Calculated properties

[TPSS] GeSi₁₁C₂ [R3m, rhombohedral], ε_biax = -1.2% in the (0001) plane: near-Fermi-level density of states (DOS, window half-width ≈ 0.4 eV) = 0.121 states/eV per atom
[PBE+D3(BJ)] tellurium diiodide [P4₂/mnm, tetragonal], at 1 GPa: volumetric change = -7.412 %
[r2SCAN+SOC] HfVN2 [P-6m2]: atomic volume = 12.0 Å³/atom
[r2SCAN] Ni₂PdPtSi₄ [Pm, monoclinic]: near-Fermi-level density of states (DOS, window half-width ≈ 0.2 eV) = 0.269 states/eV per atom
[Stillinger-Weber (force field)] wurtzite HgTe [P63mc], -0.75% biaxial strain in the (11-20) plane (remark: without LO-TO splitting): maximum zone-center phonon frequency (no LO-TO splitting) = 172 cm^-1 [experimental value: HgTe (zinc blende, F-43m): highest zone-centre phonon 116 cm⁻¹ (film, 1.5 K, resonant Raman scattering)]
[HSE06@PBE] tetragonal hafnia, ε_biax = +2.25% in the (001) plane: theoretical minimum vertical band gap = 6.221 eV [experimental value: unstrained HfO2 (monoclinic, P21/c): smallest direct gap 5.61 eV (powder, 300 K, diffuse reflectance)]
[SevenNet-l3i5 (machine-learned potential)] BiNbO4 [Cmmm]: isotropic shear modulus μ (Hill approximation) = 53.26 GPa, Hill-averaged Young's modulus = 142.0 GPa, Poisson's ratio (Voigt–Reuss–Hill average) = 0.333, longitudinal sound velocity v_l (polycrystalline) = 5.532 km s⁻¹, transverse sound velocity v_t of the polycrystalline aggregate = 2.770 km s⁻¹, Debye temperature from elastic wave velocities = 378.6 K
[PET-MAD-S 1.6 (machine-learned potential)] PtRbCsCl₃Br₃ [R3m, rhombohedral]: ΔE_f = -1.43 eV per atom
[PBE] titania [P6₄22, hexagonal]: theoretical minimum vertical band gap = 3.554 eV [experimental value: TiO2 (anatase, I41/amd): smallest direct gap 3.5 eV]
[MACE-MPA-0 (machine-learned potential)] Sn₂ZnCdO₆ [R3, rhombohedral], shear strain of +1.2% between the [0001] and [112̄0] directions: E(ε) − E(0) = 0.101 meV atom⁻¹, shear stress = 0.216 GPa
[PBEsol] RbAgO [I4/mmm], on the lattice of CsAgO: electron band mass = 0.54 mₑ
[rev-vdW-DF2] RePbS₂Se₂ [P3m1, trigonal], at 6 GPa: unit-cell parameter a = 3.532 Å, unit-cell parameter c = 11.08 Å, density = 8.539 g/cm³, mean nearest-neighbor separation = 2.574 Å, minimum distance from S to its nearest neighbors = 2.397 Å, longest S–X distance (X = first-shell neighbor) = 2.644 Å
[PBEsol] NbLi₄O₄ [I4/m, tetragonal], at 12 GPa: volumetric change = -11.13 %
[r2SCAN] Al₂BiLaO₆ [Fm3̄m, cubic], keeping the LaLuAl₂O₆ lattice (remark: doubtful): hole conductivity effective mass (directional harmonic mean) = 1.245 mₑ
[PBE+D3(BJ)] magnesium sulphide [P6₃mc, hexagonal], ε_biax = +1% in the (0001) plane: electron band mass = 0.26 mₑ
[PBE] GeSiO₄ [Cc, monoclinic], -2.4% biaxial strain in (001), no Poisson relaxation: E(ε) − E(0) = 5.083 meV atom⁻¹, average in-plane stress (σ_xx + σ_yy)/2 (tensile > 0) = -1.815 GPa